Simulation summary

At the r2SCAN meta-GGA level, PbIn4P4Se (R3m) shows a computed smallest direct gap of 0.816 eV.
According to HSE06 hybrid DFT, Sn2Pb3Se2Te3 (R3m) ([1-100] axis strained uniaxially by -2.4%) has a computed smallest direct gap of 0.560 eV.
According to HSE06 hybrid DFT, lanthanum lutetium oxide (LaLu3O6) (Pmn21) (+2% biaxial strain in (100), no Poisson relaxation) has a computed smallest direct gap of 4.019 eV.
At the HSE12 level, SnSiGe2 (R3m) (remark: doubtful) shows a computed smallest direct gap of 0.458 eV.
At the DD-r2SCANH level, Cd3ZnS3Te (Pm) (+1% equibiaxial strain in (010)) shows a computed smallest direct gap of 2.054 eV.
According to GW (G₀W₀@PBE), calcium yttrium tin oxide (CaY2SnO6) (R3) (+3% equibiaxial strain in (10-10)) has a computed smallest direct gap of 5.087 eV.
According to HISS, Ba2GeO4 (I4/mmm) has a computed smallest direct gap of 5.736 eV.
According to LAK, Mg3Zn2S3Se2 (R3m) (at 1 GPa) has a computed smallest direct gap of 3.132 eV.
According to HSE06 hybrid DFT, magnesium mercury zinc selenide (MgHgZn2Se4) (P-4m2) (-1.5% equibiaxial strain in (001)) has a computed smallest direct gap of 1.655 eV, an energy relative to the unstrained cell of 2.218 meV/atom and a mean in-plane stress, positive in tension of -0.944 GPa.
According to r2SCAN meta-GGA, ScSbTi4O11 (Cm) has a computed smallest direct gap of 2.204 eV.
According to B3PW91, CuAl2Se3I (Cm) has a computed smallest direct gap of 2.724 eV.
At the WC level, indium gallium phosphide (InGa3P4) (Pm) (at 1.5 GPa) shows a computed smallest direct gap of 1.014 eV.
According to r2SCAN+D3(BJ)-ATM+SOC, Ga3Al2As3P2 (Cm) (+0.75% shear strain between [001] and [010]) has a computed smallest direct gap of 1.736 eV.
According to HSE06 hybrid DFT, M'-type LuTaO4 (+2.4% equibiaxial strain in (100)) has a computed smallest direct gap of 6.096 eV.
At the HSE06 hybrid DFT level, sodium lutetium oxide (NaLuO2) (P63/mmc) (at 6 GPa) shows a computed smallest direct gap of 5.689 eV.
At the rMGGAC level, gallium aluminum nitride (GaAl2N3) (Imm2) ([001] axis strained uniaxially by -0.75%) (remark: doubtful: the run may have ended in a false, metastable or unconverged electronic or spin state) shows a computed smallest direct gap of 4.175 eV. Experiment gives GaAl2N3 (alloy, P63mc) a band gap of 4.87 eV (film, optical transmittance and reflectance).